At the DFT-r2SCAN level, an ultrathin sheet of GeSb2Te4 (biaxial strain ε_∥ = +2%) shows a calculated energy band gap of 0.34 eV.

According to PET-MAD-S 1.6 (machine-learned potential), La2Pd2Bi (space group P4/mbm) has a wavenumber of the lowest-lying optical phonon at the Brillouin zone centre (negative if imaginary) of 51.18 cm^-1.

According to DFT-PBEsol, GeSiN2O (space group P21) (uniaxial strain ε = +2% along [010]) has an average volume per atom of 13.2 Å^3/atom.

According to DFT-PBE, Y2Sc3AlN6 (space group C2/m) (at 5 gigapascals) has a distance from N to its farthest first-shell neighbor of 2.387 angstrom and a relative volume change of -2.562 %.

At the DFT-PBE level, Hf3P2S3 (space group P-62m) (+0.5% (0001) biaxial strain) shows a length of lattice vector a of 7.148 angstrom, a lattice parameter c of 3.557 angstrom, a density ρ of 7.317 g/cm³, an average distance from each atom to its closest neighbor of 2.575 angstrom, a minimum first-shell distance around Hf of 2.495 angstrom and a distance from Hf to its farthest first-shell neighbor of 2.815 angstrom.

At the DFT-r2SCAN level, an ultrathin sheet of BN shows an ionization potential of 6.03 eV.

Experiment gives Ga2O3 (C2/m) a volume of 10.44 Å³/atom (273 K, diffraction). According to PBEsol+D3(BJ), alpha-Ga2O3 (space group R-3c) has an average volume per atom of 9.7 Å^3/atom.

At the DFT-PBEsol level, In3GaTe4 (space group I422) (+0.75% (001) biaxial strain) shows an average volume per atom of 29.8 Å^3/atom.

According to DFT-PBE, an ultrathin sheet of WSSe (biaxial strain ε_∥ = -1.5%) (remark: doubtful) has an ionization potential of 5.72 eV.

According to DFT-PBEsol, HfNF (space group F-43m) (-3.6% uniaxial strain along [111]) (remark: doubtful) has a tension-positive uniaxial stress of -5.584 GPa.

At the PET-OMat-S+D3(BJ) (machine-learned potential) level, Ge3S5Se (space group P3m1) shows an isotropic shear modulus μ (Hill approximation) of 20.13 GPa, an E_VRH of 52.39 GPa, an elastic modulus C11 of 134.6 GPa, an elastic modulus C12 of 47.75 GPa, an elastic modulus C13 of 17.08 GPa and an elastic modulus C33 of 40.93 GPa.

According to PET-MAD-S 1.6+D3(BJ) (machine-learned potential), NaSbF4 (space group R-3m) has a formation energy of -2.59 eV/atom.

At the DFT-PBEsol level, an ultrathin sheet of In4AlGaS6 shows a formation energy of -0.60 eV/atom.

At the DFT-PBE level, CuAu-ordered GaAlAs2 (space group P-4m2) shows an average volume per atom of 23.7 Å^3/atom.

According to DFT-PBE, Zn5S4Se (space group R3m) has a formation energy of -0.78 eV/atom.

At the MACE-MPA-0 (machine-learned potential) level, H-LaBO3 (space group P21/m) shows a wavenumber of the lowest-lying optical phonon at the Brillouin zone centre (negative if imaginary) of -34.02 cm^-1.

According to SevenNet-l3i5 (machine-learned potential), MgSn2TeO6 (space group Fm-3m) has an average volume per atom of 12.8 Å^3/atom.

According to DFT-PBEsol, In3GaN4 (space group P3m1) (+0.5% (0001) biaxial strain) has a length of lattice vector a of 3.465 angstrom, a lattice parameter c of 11.20 angstrom, a density ρ of 6.703 g/cm³, an average distance from each atom to its closest neighbor of 2.076 angstrom, a minimum first-shell distance around Ga of 1.930 angstrom and a distance from Ga to its farthest first-shell neighbor of 2.074 angstrom.

At the DFT-PBE level, Li6SiMoO8 (space group Pm) (+3% (001) biaxial strain) shows an average volume per atom of 11.3 Å^3/atom.

At the DFT-r2SCAN level, KNa4AgSb2 (space group R-3m) shows a calculated energy band gap of 0.84 eV.

In experiments on Ta2Ni (I4/mcm), the volume is 15.55 Å³/atom (diffraction). According to DFT-r2SCAN, CuAl2-type Ta2Ni has an average volume per atom of 15.5 Å^3/atom.

According to PBE+D3(BJ), InGa3SeS3 (space group P3m1) (uniaxial ε_[0001] = -3%, ε_⊥ = 0) (remark: doubtful) has a low-frequency dielectric constant of 9.9.

At the PET-OMat-S (machine-learned potential) level, Ti3AlN4 (space group Pm-3m) shows a formation energy of -1.56 eV/atom.

According to revPBE+SOC, BaAl4 (space group I4/mmm) (+1.5% uniaxial strain along [001], other dimensions held) has a DOS near E_F (about ±0.2 eV) of 0.275 states/eV per atom.

At the GW (G₀W₀@PBE) level, GaAlAsP (space group Pmm2) (at 3 gigapascals) shows a calculated energy band gap of 1.78 eV.

At the PET-OMat-S (machine-learned potential) level, MoV4C5 (space group R-3m) (at 8 gigapascals) shows an average volume per atom of 9.0 Å^3/atom.

According to DFT-r2SCAN, CdPb3S2Te2 (space group Cmm2) has a formation energy of -0.51 eV/atom.

At the rSCAN level, D022 TiAl3 (space group I4/mmm) shows a DOS near E_F (about ±0.2 eV) of 0.386 states/eV per atom and a ⟨v_F⟩ of 5.159 10⁵ m/s.

At the DFT-PBE level, KMoAsCl2 (space group P-6m2) shows a density ρ of 3.383 g/cm³, an average distance from each atom to its closest neighbor of 2.604 angstrom, a length of lattice vector a of 4.269 angstrom, a lattice parameter c of 8.735 angstrom and a ⟨d⟩ from the Mo site to its 5 NNs of 2.478 angstrom.

According to DFT-PBEsol, La2MoO6 (space group P-31m) has a formation energy of -2.70 eV/atom.

In experiments on unstrained KBe2BO3F2 (R32), the volume is 11.78 Å³/atom (diffraction). According to PET-OMat-S (machine-learned potential), KBe2BO3F2 (space group R32) (-0.8% uniaxial strain along [11-20]) has an average volume per atom of 12.4 Å^3/atom.

According to DFT-PBEsol, SiGe (space group Imm2) has a calculated direct band gap of 0.402 eV.